Simulation summary

Formula, Space group, Case, Functional, Remark, Result, measured
Cu6Au3Si, "C2/m, #12", -, r2SCAN, -, magnetic moment 0.0 μB per atom, -
Pb2LuTaO6, R3, -, HSE06, -, calculated bandgap energy 4.0 eV, -
V4Si9, C222, -, r2SCAN, the magnetic order is undecided, magnetic moment 0.0 μB per atom, -
Ba2PdGeSi2, Pmm2, -, r2SCAN+rVV10, -, modulus of elasticity 90 GPa, -
Zr6Cu3P8, "R-3m, #166", -, r2SCAN, -, calculated bandgap energy 0.0 eV, -
(2 1 1) LiCu3 surface, "Pm-3m, #221", -, r2SCAN, -, work function 3.7 eV, -
(11-20) WMo2C2O2 surface, "R-3m, #166", -, PBEsol, -, surface energy γ 3.2 J/m2, -
BiInF6, R-3, "(01-12) surface, atoms: as cut", r2SCAN+rVV10, -, ionisation energy I at the semilocal level 10.27 eV; electron affinity (semilocal DFT) 5.49 eV, -
(11-21) Tc2MnPd3 surface, "P-62m, #189", -, r2SCAN, -, surface energy γ 1.9 J/m2, -
Ca2TiO3, "P6_3/mmc, #194", -, r2SCAN, -, heat of formation -2.9 eV/atom, -
Li4Sc3Zr7Ir8Cu3Sn6Sb4, Cm, -, r2SCAN, -, ΔE vs. competing phases 37 meV/atom; crystal binding energy relative to isolated atoms 5.31 eV/atom, -
MgNiIr5CdB2, "Cmmm, #65", -, r2SCAN+U, -, bulk modulus B 237 GPa, -
LuAl23B48, "R-3m, #166", -, r2SCAN, -, magnetic moment 0.0 μB per atom, -
IrSnGe, "C2/m, #12", -, r2SCAN, -, average volume per atom 19 Å³ per atom, -
Zr3NiP2, "Pnma, #62", -, r2SCAN, -, average volume per atom 17 Å³ per atom, -
LiLu3Cu2S6, "P31m, #157", -, an optimally tuned hybrid (PBE-based), -, optimally tuned α_SR 34.2 %; second central moment of the Wannier function used in the tuning procedure 2.18 Å², -
CsBaPtAu, "Pmmn, #59", -, r2SCAN, -, heat of formation -0.6 eV/atom, -
GaAl2P3, Cmc21, -, evGW0 from r2SCAN, -, minimum direct band gap (evGW0) 3.22 eV, -
Bi17CmSb6Se36, Pm, -, r2SCAN+rVV10, -, average volume per atom 29 Å³ per atom, -
(0 0 1) TaGa2Si surface, "I4/mmm, #139", -, r2SCAN, -, surface energy γ 0.5 J/m2, -
(11-21) AlB2-type LuB2 surface, "P6/mmm, #191", -, r2SCAN, -, surface energy γ 2.5 J/m2, -
LiAc2NbO6, "P2_1/c, #14", -, G0W0@r2SCAN (with r2SCAN's spin-orbit coupling added), -, "calculated lowest direct G₀W₀ quasiparticle gap including SOC 5.60 eV; calculated direct QP gap minus fundamental QP gap (G_0W_0, SOC included) 0.07 eV", -
tetragonal SrTiO3, "I4/mcm, #140", -, r2SCAN, -, average volume per atom 12 Å³ per atom, volume = 11.84 Å³/atom (diffraction)
SrSn3F12, "P2_1, #4", -, r2SCAN, -, density ρ 4.28 g/cm3; ΔE vs. competing phases 11 meV/atom; crystal binding energy relative to isolated atoms 4.34 eV/atom, -
Nd3Sc2Ga3O12 garnet, -, -, r2SCAN, -, bulk modulus B 160 GPa, -
Pd6B, Pmn21, (001) surface, r2SCAN, "on the B side of (001), C next to Pd, O to B, at a higher saddle than the lowest, with the bond at 1.68 Å", r2SCAN TS energy for CO2 dissociation relative to the gas-phase molecule and clean surface 0.38 eV, -
SrTh(BO3)2, Pmn21, "(100) surface, against: GaN", r2SCAN, -, ionisation energy I at the semilocal level 6.94 eV; electron affinity (semilocal DFT) 1.77 eV, -
Cs2Ag2SnTe2S2, "C2/c, #15", -, r2SCAN+rVV10, -, average volume per atom 32 Å³ per atom, -
(01-12) Hf2Hg2N surface, "P-3m1, #164", -, r2SCAN, -, surface energy γ 1.2 J/m2, -
(0 0 1) Ta4Nb4InSe3 surface, "P4mm, #99", -, r2SCAN+rVV10, -, surface energy γ 0.5 J/m2, -
La3NiAlS7, "P6_3, #173", -, HSE06, -, calculated minimum vertical gap between the valence and conduction bands 3.08 eV, -
HfMo8Al, "C2/m, #12", -, r2SCAN, -, shear modulus of elasticity 93 GPa; modulus of elasticity 245 GPa, -